First-principles data

BaAl2SnO6 in R32 | PBE | a-axis lattice constant 5.411 Å | cell parameter along the c axis 13.59 Å | calculated density 5.871 g/cm³ | mean nearest-neighbour (NN) spacing 2.015 Å | shortest Sn nearest-neighbour distance 2.074 Å | maximum first-shell Sn–neighbour separation r_max 2.074 Å
bcc Co | PET-OMat-S (machine-learned potential) | cell volume per atom 11.0 Å³/atom [lab value: Co (Fm-3m): volume 11.13 Å³/atom (diffraction)]